Calculated properties

r2SCAN meta-GGA predicts that the (111) surface of Cs2NpBr6 [Fm-3m] (19.0 Å film) (remark: doubtful: it includes the strain energy of another functional's geometry) has an E_surf of -0.2 J m⁻².
DFT (PBEsol) predicts that B substituting for C (next to 2 Nb, 3 Ta and 1 Ti) in Ta3Nb2TiC6 [P-1] (1 in 12) has a ΔE_sub of 0.2 eV.
r2SCAN meta-GGA predicts that the point defect Pd_Zn in chalcopyrite SnZnSb₂ (1 in 10) has a lattice parameter along the a axis of 6.310 angstrom, a c-axis length of 12.63 angstrom, an average of the 4 shortest interatomic distances from the doping site of 2.576 angstrom and a ΔV_atom/V_atom of -0.303 %.
HISS gives Co2AuSi4 [R-3m] an average DOS within approximately ±0.4 eV of the Fermi level of 0.296 states/eV per atom.
r2SCAN meta-GGA predicts that the point defect Zn_Au in Pt₃Au intermetallic [Cmmm, orthorhombic] (1 in 8) has an average DOS within approximately ±0.4 eV of the Fermi level of 1.020 states/eV per atom.
HSE06 hybrid DFT predicts that the (101) face of ZrW₄Mo₅ intermetallic [P4/mmm, tetragonal] (9.3 Å film) has a vacuum work function of 3.9 eV.
r2SCAN meta-GGA gives the point defect Cl_Te in Pd₂AgTe₄ (palladium silver telluride) [I4₁/amd, tetragonal] (1 in 16) an average DOS within approximately ±0.4 eV of the Fermi level of 0.528 states/eV per atom.
MACE-MPA-0 (machine-learned potential) predicts that Zn substituting for Pt (next to 4 Pt and 8 Ti) in Ti5Pt3 [Cmmm] (1 in 12) has a ΔE_sub of 1.5 eV.
DFT-LDA gives a 2D sheet of Si₂Se [Cmcm, orthorhombic] (3 layers) a vacuum work function of 4.8 eV.
r2SCAN+rVV10 predicts that the neutral point defect Oᵢ in RuRh₄ intermetallic [C2/m, monoclinic] (30-atom cell, Rh-rich) has an E_f of 1.0 eV.
DFT-LDA predicts that the (101) face of ordered PbSe₀.₅Te₀.₅ [P4/nmm, tetragonal] (8.4 Å film) has a calculated energy gap of 0.5 eV. Experimentally, bulk PbSe0.5Te0.5 (alloy, Fm-3m) has a band gap of 0.3 eV (300 K, optical gap).
r2SCAN meta-GGA predicts that the (110) face of VNi₂Al intermetallic [P4/mmm, tetragonal] (9.3 Å film) has a calculated energy gap of 0.0 eV. In the lab, bulk VNi2Al (Heusler, Fm-3m) shows a band gap of 0 eV (a metal, no gap).
AM05 predicts that Al₂GaIn₃P₃Sb₂As [R3, rhombohedral] has an average DOS within approximately ±0.4 eV of the Fermi level of 0.070 states/eV per atom.
rVV10 predicts that Br substituting for Se (6-fold site) in Sc2Se3 [R-3m] (1 in 21) has a ΔE_sub of 0.6 eV.
r2SCAN meta-GGA gives CsK₂I₃ (cesium potassium iodide) [P3̄m1, trigonal] a lattice parameter along the a axis of 5.158 angstrom, a c-axis length of 12.78 angstrom, a D_calc of 3.337 g/cm^3, a mean nearest-neighbor separation of 3.620 angstrom and an average distance from K to its 6 nearest neighbors of 3.576 angstrom.
r2SCAN+rVV10 predicts that Mn₃Al₈CdSi (manganese aluminum cadmium silicide) [Cm, monoclinic] (far pair) (remark: doubtful: the moment doesn't fit the electron count, so bands are partly filled on this k-mesh) has a calculated energy separation between the highest filled and lowest empty states of 0.000 eV.
HISS+SOC gives the (100) face of AgPSe [Pnma, orthorhombic] (12.3 Å film) (remark: doubtful) a calculated energy gap of 0.3 eV.
r2SCAN meta-GGA gives the (112̄0) face of CaPtAs (calcium platinum arsenide) [P6̄m2, hexagonal] (4.2 Å film) a vacuum work function of 3.7 eV.
WC gives the (010) face of ordered AgCl₀.₅Br₀.₅ [Fmm2, orthorhombic] (5.9 Å film) an E_vac − E_VBM of 5.9 eV.
r2SCAN meta-GGA gives Ag6InAl [R-3] a V/N of 18 Å^3/atom.
DFT-LDA predicts that the (100) face of Sn₂Pb₃SSe₄ [I4/mmm, tetragonal] (8.5 Å film) has an electron affinity χ of 3.9 eV.
MS-PBEl predicts that V4InAlC2 [P-6m2] has an average DOS within approximately ±0.4 eV of the Fermi level of 0.605 states/eV per atom.
DFT (PBEsol) predicts that the (110) surface of KTlSe3 [Cmc21] (12.0 Å film) has an E_surf of 0.2 J m⁻².
DFT (PBEsol) predicts that the (111) surface of Ni6Zn2C [Fm-3m] (16.6 Å film) has a vacuum work function of 5.3 eV.
WC gives the (0001) face of Cs₂TaBr₆ (cesium tantalum bromide) [P3̄m1, trigonal] (6.3 Å film) a vacuum work function of 3.4 eV.
DFT (PBEsol) predicts that Cd₃PbSeS₃ [Cm, monoclinic] has a V/N of 26 Å^3/atom.
HSE06+D3 predicts that a 2D sheet of In₃SeF₇ [P3m1, trigonal] (1 layer) has an energy of cleavage of 0.1 J m⁻².
r2SCAN+SOC predicts that ZrTaIr₂ intermetallic [P4/mmm, tetragonal] has an average DOS within approximately ±0.4 eV of the Fermi level of 0.684 states/eV per atom.
DFT-LDA predicts that the (112̄0) face of Ti₄GaAlN₂ (titanium gallium aluminum nitride) [P6̄m2, hexagonal] (4.5 Å film) has a calculated energy gap of 0.0 eV.
PET-OMat-S (machine-learned potential) predicts that Ba2Mn2Rh2As3P [C2] has a heat of formation of -0.8 eV atom⁻¹.
r2SCAN meta-GGA gives the point defect Al_Sn in Mn₃SnGe₂ (manganese tin germanide) [P6/mmm, hexagonal] (1 in 6) an average DOS within approximately ±0.4 eV of the Fermi level of 0.447 states/eV per atom, a degree of spin polarisation around E_F of -28.34 %, a total spin moment per cell of 40.23 μB and a maximum spin magnetic moment on a single atom of 2.688 μB.
SevenNet-l3i5 (machine-learned potential) predicts that the (110) face of Ti₃HfC₂N₂ [P4mm, tetragonal] (8.7 Å film) has an E_surf of 1.5 J m⁻².